crystal & symmetry & system & functional & result & experiment \\
\hline
Zr$_2$Al$_2$Si$_2$C$_5$ & R$\bar{3}$m, #166 & O$_{C}$ center (4-fold site), 1 out of 15 & r2SCAN & length of lattice vector a 3.262 angstrom; lattice parameter c 41.48 angstrom; doped-site bond distance d$_{avg}$, averaged over the 4 nearest neighbours 1.967 angstrom; relative change in mean atomic volume 0.966 % & - \\
Ti$_3$Fe$_2$Ga & P4/mmm, #123 & - & r2SCAN & length of lattice vector a 2.937 angstrom; lattice parameter c 9.490 angstrom; density ρ 6.594 g/cm^3; nearest-neighbor distance averaged over all atoms 2.579 angstrom; shortest interatomic distance 2.544 angstrom & - \\
Ti$_2$V$_2$Ir & I4/mmm, #139 & - & r2SCAN & length of lattice vector a 3.062 angstrom; lattice parameter c 15.47 angstrom; density ρ 8.921 g/cm^3; nearest-neighbor distance averaged over all atoms 2.628 angstrom; shortest interatomic distance 2.539 angstrom & - \\
ordered CoGe$_{0.625}$Si$_{0.375}$ & R3, #146 & Zn$_{Co}$ center (site 4 of 4), 1 out of 16 & r2SCAN & length of lattice vector a 6.387 angstrom; lattice parameter c 15.81 angstrom; doped-site bond distance d$_{avg}$, averaged over the 13 nearest neighbours 2.613 angstrom; relative change in mean atomic volume 1.740 % & - \\
Cu2NiSnO4 & P2/m & Co substituting for Cu (site 2 of 2), 6.25% Co & HSE06 & length of lattice vector a 5.369 angstrom; cell length b 3.168 angstrom; lattice parameter c 6.058 angstrom; doped-site bond distance d$_{avg}$, averaged over the 2 nearest neighbours 1.845 angstrom; relative change in mean atomic volume 0.142 % & - \\
SmTl & Pm$\bar{3}$m, #221 & - & PBEsol & length of lattice vector a 3.875 angstrom; density ρ 10.13 g/cm^3; nearest-neighbor distance averaged over all atoms 3.356 angstrom; shortest interatomic distance 3.356 angstrom & a = 3.83 Å (diffraction) \\
Ag2In2GeSe6 & Cc & Bi substituting for Ge, 1 in 4 & r2SCAN & length of lattice vector a 12.95 angstrom; cell length b 7.676 angstrom; lattice parameter c 12.88 angstrom; doped-site bond distance d$_{avg}$, averaged over the 4 nearest neighbours 2.662 angstrom; relative change in mean atomic volume 2.247 % & - \\
Mg$_2$PtPd & Cmmm, #65 & Au$_{Pt}$ center, 12.5% Au substitution & r2SCAN & length of lattice vector a 6.055 angstrom; cell length b 6.884 angstrom; lattice parameter c 3.004 angstrom; doped-site bond distance d$_{avg}$, averaged over the 12 nearest neighbours 2.857 angstrom; relative change in mean atomic volume 0.773 % & - \\